Simulation summary

At the HSE06 level, thortveitite-type indium disilicate shows an average volume per atom of 12.0 A^3/atom. Experiment gives In2Si2O7 (C2/m) a volume of 11.89 Å³/atom (300 K, diffraction).

At the r²SCAN level, sodium hafnate (Na₂HfO₃) [C2/m, monoclinic] shows a bulk modulus of 95 GPa.

At the HSEsol level, LiThAgAs2 [P3m1] shows a high-frequency dielectric constant ε_∞ of 12.46, a lowest optical phonon frequency at Γ of 81 cm⁻¹ and an ω_max(Γ) with LO–TO splitting of 372 cm⁻¹.

According to r²SCAN, Sc8ZrN6 [R-3] has a r2SCAN plasma frequency of 3.22 eV, an electrical resistivity of a square nanowire 8 nm wide at 300 K (r2SCAN) of 31.7 micro-ohm cm, a ρ_ph(77 K) from Ziman's formula with r2SCAN of 1.19 micro-ohm cm, a Drude relaxation time at 300 K (r2SCAN) of 19.5 fs, a phonon-limited TCR at 300 K of 0.473 % per K and a ratio of the largest to the smallest principal resistivity calculated with r2SCAN of 5.85.

According to HSE06, Lu6TcO12 [R-3] has a theoretical band gap of 1.55 eV.

According to r²SCAN, Li₂CuSi [F-43m, cubic] has a density of 3.58 g/cc, a crystal binding energy relative to isolated atoms of 3.21 eV per atom and a N(E_F) of 0.25 per eV per atom.

At the Boltzmann equation in r²SCAN+rVV10 level, Sr₃LaBi₃ [Cc, monoclinic] shows a ratio of coherence conductivity κ_c to total lattice thermal conductivity κ_L at 300 K (BTE with the r2SCAN functional) of 11.84 %, a lattice thermal conductivity anisotropy ratio κ_max/κ_min at 300 K (BTE, r2SCAN) of 1.06, a r2SCAN BTE phonon thermal conductivity κ_ph in the direction of poorest heat conduction at 300 K of 1.18 W m⁻¹ K⁻¹, a mean relative phonon linewidth at 300 K (BTE, r2SCAN) of 1.59 % and an average lattice thermal conductivity at 300 K from the Boltzmann transport equation with r2SCAN of 1.21 W m⁻¹ K⁻¹.

According to r²SCAN, TaSiN₃ [C2/m, monoclinic] has an electronic contribution to the dielectric constant from r2SCAN of 7.85.

At the r²SCAN level, ordered Cd₀.₅Zn₀.₅S₂ [P2₁/c, monoclinic] shows a net magnetic moment μ of 0.00 Bohr magnetons per atom.

At the r²SCAN+rVV10 level, (BF₃)(PF₃) [P2₁2₁2₁, orthorhombic] shows a density of 2.18 g/cc, an energy above the lowest-energy combination of other phases of 27 meV per atom and a crystal binding energy relative to isolated atoms of 4.65 eV per atom.

At the r²SCAN level, MnFe₂Rh₃ [P-3m1, trigonal] shows a net magnetic moment μ of 2.31 Bohr magnetons per atom.

At the HSE06 level, NbTeI₃ [P2/c, monoclinic] shows a theoretical band gap of 1.22 eV.